Computed values

formula  symmetry  case  functional  volume [Å³/atom]  measured
Al2 Be1 Se4  I-4  -  r²SCAN+rVV10  22.1  -
B4 C3 Ti5  Cmmm  -  r2SCAN  9.2  -
O6 Sn2 Zr1  Pca2<sub>1</sub>  -  r2SCAN  12.1  -
Mg2 N2 Zn1  P6<sub>3</sub>/mmc  -  r2SCAN  12.2  -
Cu1 F2 O2 Rb3  Cmcm  -  r²SCAN+rVV10  19.5  -
Cs2SrCdBiAs  P4/nmm  -  r²SCAN+rVV10  39.2  -
Zr3NiAl2N  Fd-3m  -  r2SCAN  15.5  -
Ag1 Lu1 P2 S6  P-31c  -  HSE06+D3  21.0  -
Ga4 In3 Sb3 Te6  F222  -  HSE06  33.7  -
Pb1 Ra1 Sr2 Te4  Cmmm  -  r²SCAN+rVV10  38.8  -
TlMg2SbO6  R-3  -  r²SCAN+rVV10  11.5  -
B4 Mo1 Y1  Pbam  -  r2SCAN  10.6  volume 10.51 Å³/atom (diffraction)
thallium(I) orthovanadate (Tl<sub>3</sub>VO<sub>4</sub>)  P6<sub>3</sub>  -  r²SCAN+rVV10  19.4  -
SrPtTeO6  P312  -  r2SCAN  14.2  -
nickel orthoborate (Ni<sub>3</sub>(BO<sub>3</sub>)<sub>2</sub>)  P6/m  treated as non-magnetic  r²SCAN+U  15.8  Ni3(BO3)2 (Pnnm): volume 9.07 Å³/atom (diffraction)
Cu5 Ge6 O18 Zn1  P2/m  -  r2SCAN  12.2  -